First-principles data

LDA run on Ba3HfTi2O9 [P-3m1] finished: average ε∞ = 5.993, directionally averaged long-wavelength refractive index = 2.448, birefringence Δn (ne − no) = -0.010
r2SCAN+D4 run on Zn3Al2Te6 [R3] (remark: doubtful: it includes the strain energy of another functional's geometry) finished: formation enthalpy = -0.5 eV atom⁻¹
QSGW run on rutile GeO2 [P4_2/mnm] finished: calculated band gap = 5.4 eV; vs lab value: band gap 4.6 eV (rutile, single crystal, spectroscopic ellipsometry)
r2SCAN+rVV10 run on Sn2Ge3S2Se3 [R3m], -1.5% uniaxial strain along [0001] finished: atomic volume = 23 Å³/atom
LDA run on CaPdGaGe [R3m] finished: atomic volume = 20 Å³/atom
PBEsol run on TiVC2 [R3m] finished: DOS near EF (about ±0.2 eV) = 0.576 states/eV per atom, average vF = 2.501 10⁵ m/s, modulus of rigidity (Hill average) = 159.3 GPa, polycrystalline Young's modulus (Hill) = 402.5 GPa, C11 = 496.7 GPa, C12 = 148.2 GPa
HSE06 run on Mg2Sc2Ir4B [I4/mmm] finished: DOS near EF (about ±0.2 eV) = 0.164 states/eV per atom
HSE03+SOC run on Cu2CdGeSeTe3 [Cm], -0.75% biaxial strain in the (001) plane finished: calculated minimum direct energy gap = 0.380 eV
DD-RSH-CAM run on In4Al3P6Sb [Cm] finished: calculated minimum direct energy gap = 1.793 eV
PBEsol run on MgZnO2 [I4_1/amd], at the lattice parameters of MgNiO2 (remark: without LO-TO splitting) finished: top zone-centre optical mode = 529 cm⁻¹
HSE06 run on Sc3As2S [Immm], P = 20 GPa (remark: without LO-TO splitting) finished: top zone-centre optical mode = 380 cm⁻¹
r2SCAN+D3(BJ) run on BSe [R-3m], +1.6% biaxial strain in the (0001) plane finished: strain energy = 7.262 meV per atom, mean in-plane stress σ∥ (positive = tensile) = 4.382 GPa
MACE-MPA-0 (machine-learned potential) run on Ta2V2CN3 [Pm] finished: modulus of rigidity (Hill average) = 112.2 GPa, polycrystalline Young's modulus (Hill) = 299.6 GPa, Poisson's ratio from the Hill-averaged bulk and shear moduli = 0.335, vL (polycrystal) = 6.500 km s⁻¹, polycrystalline shear wave velocity = 3.241 km s⁻¹, θD^el = 501.5 K
PBEsol run on ZrPtNi4 [F-43m], P = 2.5 GPa finished: atomic volume = 12 Å³/atom
r2SCAN0 run on Pb7S2Se2Te3 [C2/m] finished: atomic volume = 31 Å³/atom
PBEsol run on MgLaSc2Pt2 [C2/m] finished: atomic volume = 21 Å³/atom
HSE06 run on TiGeSi [C2/m] finished: DOS near EF (about ±0.2 eV) = 0.362 states/eV per atom
r²SCAN run on D022 VPd3 [I4/mmm], +1% biaxial strain in the (001) plane finished: unit cell dimension a = 3.894 Å, cell parameter along the c axis = 7.701 Å, theoretical density = 10.53 g cm⁻³, average nearest-neighbour interatomic distance = 2.738 Å, shortest center-to-vertex distance in the V coordination polyhedron = 2.738 Å, d_max from V to its first coordination shell = 2.753 Å; vs lab value: unstrained VPd3 (I4/mmm): a = 3.847, c = 7.753 Å (diffraction)
MEAM (force field) run on hexagonal close-packed Ti, uniaxial strain ε = -0.8% along [1-100] finished: strain energy = 0.434 meV per atom, uniaxial stress σ (positive in tension) = -0.987 GPa
PBEsol+SOC run on MnO [P4_2/mmc] (remark: not the ground state) finished: net spin moment = 1.6 μ_B/atom
B3LYP run on CaH4S2Br2 [C2/m] finished: lowest Γ-point phonon frequency excluding acoustic modes (imaginary reported as negative) = -279.5 cm⁻¹
r2SCAN+D3(BJ) run on Nb4C2SeSTe2 [Cm], (100) biaxial strain, ε = +1.5% finished: DOS near EF (about ±0.2 eV) = 0.180 states/eV per atom, strain energy = 6.967 meV per atom, mean in-plane stress σ∥ (positive = tensile) = 4.103 GPa
r2SCAN+rVV10 run on half-Heusler TaFeSb [F-43m], +2.4% biaxial strain in the (111) plane, other dimensions held finished: calculated minimum direct energy gap = 1.628 eV
PBEsol run on In5AlAs3Bi3 [P3m1] finished: modulus of rigidity (Hill average) = 17.21 GPa, polycrystalline Young's modulus (Hill) = 45.77 GPa, C11 = 70.01 GPa, C12 = 35.83 GPa, C13 = 28.16 GPa, C33 = 77.78 GPa